{"compound": "Pd5BaAs2", "space_group": "Immm, orthorhombic", "system": "(103) surface", "method": "RPBE", "E_surf [J/m2]": 0.57}
{"compound": "perovskite holmium scandate", "experiment": "HoScO3 (Pnma): band gap 5.95 eV (film, ellipsometry)", "method": "HSE06", "remark": "4f levels left out", "calculated bandgap [eV]": 6.39}
{"compound": "Mo5As4", "space_group": "I4/m, tetragonal", "method": "r2SCAN", "volume per atom [Å3/atom]": 17.0}
{"compound": "AlZnAsSe", "space_group": "R3m, rhombohedral", "system": "temperature: 300, carriers: electrons, doping: 19", "method": "AMSET in r2SCAN with spin-orbit coupling", "n-type carrier mobility at room temperature computed with AMSET [cm²/Vs]": 635, "AMSET-predicted Seebeck coefficient α at room temperature for 10¹⁹ cm⁻³ electron doping [μV K⁻¹]": -103, "maximum n-type power factor at room temperature (AMSET) [μW/(cm K²)]": 7.3}
{"compound": "AuReNb6", "space_group": "Pm-3, cubic", "method": "r2SCAN", "K0 [GPa]": 213}
{"compound": "Ni2Fe3", "space_group": "P4/mmm, tetragonal", "system": "neutral Fe-site vacancy (V(Fe)), under iron-rich conditions", "method": "r2SCAN", "ΔEf [eV]": 1.87}
{"compound": "Sr2MgWO6", "space_group": "P21/c", "method": "r2SCAN+rVV10", "formation energy per atom [eV per atom]": -3.08}
{"compound": "Ni12Pr2As7", "space_group": "P-6, hexagonal", "method": "r2SCAN", "D_calc [g/cm³]": 8.55, "E_compound − E_competing phases [meV/atom]": 14, "DOS at EF [per eV per atom]": 0.47}
{"compound": "HgGa4As4S", "space_group": "R3m", "method": "HSE06", "calculated lowest direct bandgap [eV]": 1.08}
{"compound": "K16Na16GeO3(TeO3)15", "space_group": "P3", "method": "r2SCAN", "formation energy per atom [eV per atom]": -1.60}
{"compound": "ZnZr", "space_group": "Pm-3m, cubic", "system": "(100) surface", "method": "LDA", "E_surf [J/m2]": 2.14}
{"compound": "IrPrCl", "space_group": "R-3m, rhombohedral", "method": "r2SCAN+D4", "volume per atom [Å3/atom]": 26.0}
{"compound": "Ag3Dy2RbTe5", "space_group": "Cmcm, orthorhombic", "method": "the study of doping limits (r2SCAN, against HSE06's band edges)", "n-type doping limit below the CBM [eV]": 1.116, "p-type Fermi-level pinning energy above the valence-band maximum [eV]": -0.32}
{"compound": "Hf2Ni3Si", "space_group": "R-3m", "method": "r2SCAN", "formation energy per atom [eV per atom]": -0.63}
{"compound": "V2Nb5", "space_group": "I4/mmm, tetragonal", "method": "PBEsol", "D_calc [g/cm³]": 8.27, "E_compound − E_competing phases [meV/atom]": 69, "DOS at EF [per eV per atom]": 1.54}
{"compound": "CaGa2As2", "space_group": "R-3m", "method": "r2SCAN", "modulus of rigidity (G) [GPa]": 44, "elastic modulus [GPa]": 107}
{"compound": "orthorhombic lithium magnesium nitride", "method": "r2SCAN+rVV10", "elongation of the Wulff shape": 1.081, "Wulff shape flatness": 1.05, "relative area of the most exposed facet family in the Wulff construction [%]": 49, "average surface energy of the equilibrium crystal shape [J/m2]": 1.12, "5 nm particle formation energy [eV per atom]": -0.710, "Wulff crystal sphericity": 0.86}
{"compound": "CdAlSbSe", "space_group": "Pca21", "system": "(010) surface", "method": "r2SCAN+rVV10", "E_vac − E_VBM (semilocal DFT) [eV]": 5.16, "electron affinity χ from a semilocal functional [eV]": 3.70}
{"compound": "In3Al8BiSb12", "space_group": "P1", "method": "HSEsol", "volume per atom [Å3/atom]": 30.9}
{"compound": "Cu2ZnSnTe2Se2", "space_group": "C2", "method": "HSE06", "calculated lowest direct bandgap [eV]": 0.57, "calculated band gap with SOC [eV]": 0.42}
{"compound": "RhRu", "space_group": "P-6m2, hexagonal", "system": "(0001) surface", "method": "RPA, on RPBE's structures", "CO adsorption energy E_ads calculated within the random-phase approximation (RPA) [eV]": -1.59}
{"compound": "Zr3NbC2N2", "space_group": "R-3m", "method": "r2SCAN", "magnetic moment per atom [Bohr magnetons per atom]": 0.00}
{"compound": "NASICON-type NaTi2As3O12", "method": "r2SCAN", "formation energy per atom [eV per atom]": -2.09}
{"compound": "BiLuO4", "space_group": "P2/c, monoclinic", "system": "start: r²SCAN", "method": "GW (G0W0@r2SCAN)", "calculated bandgap [eV]": 2.05}